Simulation summary

formula, symmetry, method, result, observed
LaCeCu2Si2, P-3m1, HISS, magnetization M 0.17 Bohr magnetons per atom, -
lithium niobate-type MgTiO3, -, DFT-r2SCAN, mean atomic volume 10.2 Å3/atom, MgTiO3 (R-3): volume = 10.25 Å³/atom (diffraction)
SiGeS4, C2, DFT-r2SCAN, heat of formation -0.58 eV/atom, -
MnAuCoGe, F-43m, DFT-HSE06, lowest q = 0 optical phonon frequency ν_opt (minus sign if imaginary) 124.9 cm⁻¹, -